At the r2SCAN+rVV10 level, InGa2AlSb4 [P-42m] (+2% biaxial strain in the (001) plane) shows a ΔE vs. the undeformed cell of 5.645 meV/atom and a ⟨σ∥⟩ (tension positive) of 1.472 GPa.
According to DFT (PBEsol), GaAl3PAs3 [Amm2] (+3% biaxial strain in the (001) plane, other dimensions held) has a ΔE vs. the undeformed cell of 19.43 meV/atom and a ⟨σ∥⟩ (tension positive) of 4.447 GPa.
At the LDA (VWN) level, BaZrN2 [P4/nmm] shows a calculated band gap of 0.99 eV. In the lab, it shows a band gap of 1.97 eV (polycrystal, optical absorption edge).
According to PBEsol+SOC, K2H2Se [C2/c] (remark: without LO-TO splitting) has a highest optical phonon frequency at Γ of 3980 cm-1.
At the PET-OMAD-S (machine-learned potential) level, SrBe2PAs [I4mm] shows a heat of formation of -0.69 eV atom⁻¹.
At the PBE0 level, MgPbSn2Te4 [P2/m] shows a calculated lowest direct bandgap of 1.271 eV.
At the PET-OMAD-S (machine-learned potential) level, Ta9Sn2Pb [C2/m] (-3.6% biaxial strain in the (100) plane, other dimensions held) shows a min. optical phonon freq. at Γ (imag. as negative) of 42.91 cm-1.
At the DFT (PBEsol) level, Er2In2S [R-3m] shows a cell volume per atom of 25.6 A^3/atom.
According to PET-MAD-S 1.6 (machine-learned potential), Rh3Ge2 [P-3m1] has a GH of 74.27 GPa, an E_Hill of 196.2 GPa, a C11 of 291.6 GPa, a C12 of 135.1 GPa, a C13 of 145.3 GPa and a C33 of 221.2 GPa.
According to DFT-LDA, RbAgSe [P4/nmm] has a calculated lowest direct bandgap of 0.329 eV.
According to DFT (PBEsol), NbCo5 [F-43m] (at 6 GPa) has a min. optical phonon freq. at Γ (imag. as negative) of 75.30 cm-1.
According to PET-MAD-S 1.6 (machine-learned potential), 6H-SiC [P63mc] (+0.5% (10-10) biaxial strain) has a cell volume per atom of 10.4 A^3/atom. Experimentally, unstrained SiC (6-layer polytype, P63mc) has a volume of 10.36 Å³/atom (diffraction).
According to LAK, CrMo2Ir6Zn3 [Cmmm] has a N(E) within ~0.4 eV of EF of 0.515 states/eV per atom.
At the DFT (PBEsol) level, ScPtPdZn [I-4m2] shows a Debye temperature from elastic wave velocities of 306.9 K.
At the DFT (PBEsol) level, HfPbGe2O8 [Cmmm] (using the HfSnGe2O8 cell parameters) shows a calculated lowest direct bandgap of 1.192 eV.
At the PET-OMAD-S (machine-learned potential) level, LaAgMgAl4 [P4/mmm] shows a GH of 37.20 GPa, an E_Hill of 93.79 GPa, a C11 of 119.6 GPa, a C12 of 18.85 GPa, a C13 of 45.53 GPa and a C33 of 137.7 GPa.